- SnMoO4F2 in Pmmm: RPBE volume 16.1 Å³/atom
- MoO2, free-standing 2D crystal: PBEsol mean distance to the nearest neighbour 2.020 Å, height between the outermost atoms 2.432 Å, lattice constant a 2.795 Å, mean distance from the Mo site to its 6 nearest neighbours 2.020 Å
- Al2MgH8, free-standing 2D crystal: r2SCAN electron affinity 2.80 eV
- Pb2Si4CGe5 in P3m1, No. 156, on the lattice of Sn2Si4CGe5: PBE density of states within about 0.4 eV of the Fermi level 0.205 states/eV per atom
- GaIn3Se2S2 in P3m1, No. 156, +3% biaxial strain in the (0001) plane, other dimensions held: LDA (remark: doubtful: the gap is so narrow that the bands may be inverted) mean electron effective mass 0.28 m_e
- HfTiVN3 in P3m1, +1.6% biaxial strain in the (11-20) plane: PBE (remark: doubtful) strain normal to the (11-20) plane -1.073 %
- AuCNS in P6_3mc, No. 186: GW (G0W0@PBE) calculated smallest direct gap 1.904 eV
- Mg2LiNaF6 in Amm2, No. 38, -2% biaxial strain in the (100) plane: HSE06@PBE calculated band gap 9.69 eV
- AlNb3C2 in P6_3/mmc, No. 194, -1.5% uniaxial strain along [0001]: PBEsol mean transverse strain 0.401 %
- Ti4ZrN5 in Immm, No. 71: r2SCAN density of states within about 0.2 eV of the Fermi level 0.416 states/eV per atom
- Ni6TaGeSi in P-6: MACE-MPA-0 (machine-learned potential) volume 12.0 Å³/atom
- PbMgLi2 in Fm-3m, No. 225: LDA lowest optical phonon at the zone centre (negative if imaginary) 141.1 cm⁻¹
- Al3InAs4 in P-43m, -0.5% uniaxial strain along [110]: PBE+D3 calculated band gap 1.29 eV
- SiO2 in P3_121, No. 152, +2.4% biaxial strain in the (0001) plane: HSE06+D4 calculated band gap 7.69 eV; vs lab value: unstrained SiO2 (quartz, P3121): band gap = 9.0 eV (approximate)
- AlLiO2 in Pna2_1, No. 33: SevenNet-0 (machine-learned potential) formation energy -2.77 eV/atom; vs lab value: AlLiO2 (P41212): formation enthalpy = -1190 kJ/mol (298 K, Kubaschewski's thermochemical tables)
- SnHfSe4 in P-3m1, No. 164: LDA volume 24.1 Å³/atom
- OsMgSr2O6 in Fm-3m, No. 225: PBEsol density of states within about 0.2 eV of the Fermi level 0.427 states/eV per atom, spin polarisation near the Fermi level 46.96 %, largest spin moment on one atom 1.104 μB
- PtNi7Si4 in P-3m1, at 5 GPa: PBE volume 11.2 Å³/atom
- InLaTe3 in P3m1, No. 156: MACE-MPA-0+D3(BJ) (machine-learned potential) formation energy -0.81 eV/atom
- ZnMg5O6 in C2/m, No. 12, -3% biaxial strain in the (001) plane: PET-MAD-S 1.6 (machine-learned potential) volume 8.9 Å³/atom
- HfWSiPd in Pmmm, No. 47: PBE (remark: without LO-TO splitting) highest zone-center phonon frequency 266 cm-1
- 2H-SiC in P6_3mc, No. 186, +1.5% biaxial strain in the (0001) plane, other dimensions held: GW (G0W0@PBE) calculated band gap 3.28 eV; vs lab value: unstrained SiC (P63mc): band gap = 3.33 eV (optical)
- TaYO4 in I-4m2, No. 119: PBEsol calculated smallest direct gap 3.000 eV; vs lab value: TaYO4 (C2/c): band gap = 5.0 eV (transmittance)
- Pt3Co3FeMn in P4mm, No. 99: AM05 density of states within about 0.2 eV of the Fermi level 1.142 states/eV per atom, spin polarisation near the Fermi level -4.62 %, largest spin moment on one atom 2.874 μB